Calculated properties

At the r2SCAN level, a neutral Pt_{Ru} center in PtRu2 (Immm, no. 71) (periodic cell with 27 atoms) shows an electronic DOS in a window of about ±0.4 eV centered on the Fermi energy of 0.860 states/eV per atom. At the PBEsol level, Cd substituting for Ga in TlGaTe2 (I4/mcm) (1 in 8) shows an energy of substitution of 0.49 eV. According to PET-OMat-S (machine-learned potential), WC-type ZrS has an enthalpy of formation of -1.65 eV per atom. At the PBE level, Sn2CaSrO6 (Fm-3m, no. 225) shows an elastic Debye temperature θD of 540.3 K. According to r2SCAN, a neutral V_{In} center (4-fold site) in AlInO3 (Cm, no. 8) (periodic cell with 30 atoms) has an average outward relaxation of the first-neighbor shell around the defect of 0.092 angstrom and a maximum host-atom displacement of 0.311 angstrom. In experiments on TiC (Fm-3m), the mean surface energy is 1.19 J/m² (face). At the MACE-MPA-0 (machine-learned potential) level, the rock salt TiC(001) surface (Fm-3m, no. 225) (8.7-Å-thick slab) shows a specific surface energy of 2.17 J/m². According to r2SCAN+rVV10, a sheet of Tl2O (R-3m) (2 layers) has an E_vac − E_VBM of 4.98 eV. According to PET-OMAD-S (machine-learned potential), Ti2HfN3 (I4/mmm, no. 139) has an atomic volume of 10.1 Å³ per atom. According to r2SCAN, a Ge_{B} center (next to 4 N) in B4N3As (Pmm2, no. 25) (6.25% Ge doping) has a lattice parameter along the a axis of 2.822 angstrom, a cell parameter along the b axis of 5.734 angstrom, a c-axis length of 3.942 angstrom, a mean distance between the dopant and its 4 nearest neighbours of 1.876 angstrom and a ΔV_atom/V_atom of 4.422 %. At the PBEsol level, a neutral V_{Si} center (site 1 of 2) in SiO2 (C2, no. 5) (36-atom supercell, O-rich conditions) shows a defect formation energy of 5.26 eV. According to LDA, the (100) surface of Zn5S3Se2 (C2) (13.0 Å film) (remark: doubtful: it includes the strain energy of another functional's geometry) has a specific surface energy of 1.05 J/m². Measurements on WNiSr2O6 (I4/m) find an ordered moment of 1.9 μB (for Ni, give or take 0.2, at 1.5 K, by neutron diffraction, on a powder). At the PBEsol level, double perovskite WNiSr2O6 (I4/m, no. 87) shows a highest spin magnetic moment among all atomic sites of 1.566 μ_B. At the r2SCAN+D3(BJ) level, SnCuO2 (P4mm, no. 99) shows an atomic volume of 15.9 Å³ per atom. According to PBE, Nb substituting for Ti in HfTiSi2 (R-3m) (1 in 8) (remark: doubtful: it includes the strain energy of another functional's geometry) has an energy of substitution of 0.34 eV. According to PBE, a (010) slab of Au2RbCsSe2 (approximately 11 Å thick, indexed in the ordered unit cell, with Ag on the outermost Rb sites) has an average nearest-neighbour interatomic distance of 2.689 angstrom, a vertical distance between the top and bottom atoms of 8.744 angstrom and a nearest-neighbor distance between a substituted site and the rest of the film of 2.503 angstrom. According to LDA, a nanosheet of rhombohedral Sb2Te3 (layer number N = 1) has an E_vac − E_VBM of 5.12 eV. At the MACE-MPA-0 (machine-learned potential) level, an O_{N} center (next to 3 Hf and 3 Ti) in TiZr2HfN4 (R3m, no. 160) (site fraction 1/16) shows an energy of substitution of -1.55 eV. At the HSE06 level, a neutral V_{O} center (next to 1 Hf and 1 Ti) in TiHfPb2O6 (Cm, no. 8) (periodic cell with 30 atoms) (remark: doubtful) shows a calculated largest gap near EF of 1.714 eV. At the r2SCAN level, Pd2Pt2SiGe3 (I4mm) shows an electronic DOS in a window of about ±0.4 eV centered on the Fermi energy of 0.207 states/eV per atom and an energy of mixing ΔE_mix (reference states: Pd4SiGe3 and Pt4SiGe3, both in space group I4mm) of 4.178 meV per atom. According to PBE, the BiIn(001) surface (P4/nmm, no. 129) (19.6-Å-thick slab) (remark: doubtful: it includes the strain energy of another functional's geometry) has a specific surface energy of 0.17 J/m². According to r2SCAN+D4, a nanosheet of GaIn3Te2Se2 (Cm, no. 8) (N = 2 layers) has a calculated band gap Eg of 1.05 eV. At the SCAN level, the VAlO4(100) surface (I-4m2, no. 119) (7.4-Å-thick slab) shows a calculated band gap Eg of 1.54 eV. According to LDA, a (100) slab of GeTe (~12 Å thick) has a CBM depth below vacuum of 3.93 eV. According to BLYP, Bi2Li9Sb (Immm, no. 71) has a hole effective mass (harmonic mean over directions) of 0.264 mₑ, a Hill shear modulus of 18.91 GPa, a VRH-averaged elastic modulus E of 46.16 GPa, a highest Gamma-point phonon wavenumber of the calculated cell of 361.5 cm⁻¹, an energy of mixing ΔE_mix (reference states: Li3Bi and Li3Sb, both in space group Fm-3m) of 1.107 meV per atom and a VRH Poisson's ratio of 0.221.